Computed values

According to r²SCAN+D3(BJ), Ge3Ga3Sb3SeS2 (P31m) (under uniaxial strain of +2% in the [11-20] direction) has an atomic volume of 26.5 Å3/atom.
At the PET-OMAD-S (machine-learned potential) level, Al3P2As (P3m1) shows an atomic volume of 21.2 Å3/atom.
At the SevenNet-0 (machine-learned potential) level, ordered Sc0.5In0.5N (P4/nmm) (+1.5% isotropic strain within the (001) plane) shows an atomic volume of 12.4 Å3/atom.
According to HSE06+D3(BJ), TaZr2Te6 (P-3m1) has an atomic volume of 26.2 Å3/atom.
According to HSE06+D3(BJ), K2ThBr6 (P-31m) has an atomic volume of 37.7 Å3/atom.
According to PET-OMat-S+D3(BJ) (machine-learned potential), ordered Ge0.5Si0.5O2 (I4_1md) (under uniaxial strain of +1% in the [110] direction) has an atomic volume of 8.8 Å3/atom.
At the HSE06 level, RbCeS2 (R-3m) (-1.2% uniaxial strain along [1-100]) shows an atomic volume of 29.9 Å3/atom. Measurements on unstrained RbCeS2 (R-3m) find a volume of 29.77 Å³/atom (293 K, diffraction).
At the HSE06 level, Rb2LaBiTe3S (Pm) shows an atomic volume of 37.9 Å3/atom.
According to PET-MAD-S 1.6 (machine-learned potential), Na2BrF (P4/mmm) has an atomic volume of 20.5 Å3/atom.
According to MACE-MPA-0 (machine-learned potential), Ta3W2Ti (Cmm2) has an atomic volume of 17.3 Å3/atom.
At the PBEsol level, In4NPAs2 (P-42m) shows an atomic volume of 23.8 Å3/atom.
At the r2SCAN level, CsNaS (R-3m) shows an atomic volume of 34.6 Å3/atom. Experiment gives CsNaS (P4/nmm) a volume of 30.43 Å³/atom (diffraction).
According to vdW-DF2, BaLaCuS2Se (Cmcm) has an atomic volume of 28.9 Å3/atom.
According to r²SCAN+SOC, KInSTe (Cc) has an atomic volume of 34.4 Å3/atom.
According to r2SCAN, ordered Ba0.5Sr0.5MgSi (P4mm) has an atomic volume of 27.2 Å3/atom.
According to LDA, LiGeF3 (R3m) has an atomic volume of 12.2 Å3/atom.
At the SCAN level, Sr2Ir2AlSi (P4mm) (-4.5% isotropic strain within the (001) plane) shows an atomic volume of 23.4 Å3/atom.
According to PET-OMat-S (machine-learned potential), AgLi2PS4 (I-42m) has an atomic volume of 20.3 Å3/atom.
At the PET-OMAD-S (machine-learned potential) level, ZnGa2SiAs4 (I-42m) (+2% isotropic strain within the (100) plane) shows an atomic volume of 22.5 Å3/atom.
At the mBEEF level, HfCo3B (Pm-3m) shows an atomic volume of 10.9 Å3/atom.
At the HSE06 level, SiC (I2_12_12_1) shows an atomic volume of 10.8 Å3/atom. In the lab, SiC (24-layer polytype, R3m) shows a volume of 10.37 Å³/atom (diffraction).
At the TM level, stishovite (SiO2) (P42/mnm) shows an atomic volume of 7.9 Å3/atom. Measurements on it find a volume of 7.77 Å³/atom (diffraction).
At the optPBE-vdW level, HfTi2S6 (P-31m) shows an atomic volume of 21.0 Å3/atom.
According to PET-OMAD-S+D3(BJ) (machine-learned potential), ZrSSe (P2_1/m) has an atomic volume of 21.6 Å3/atom.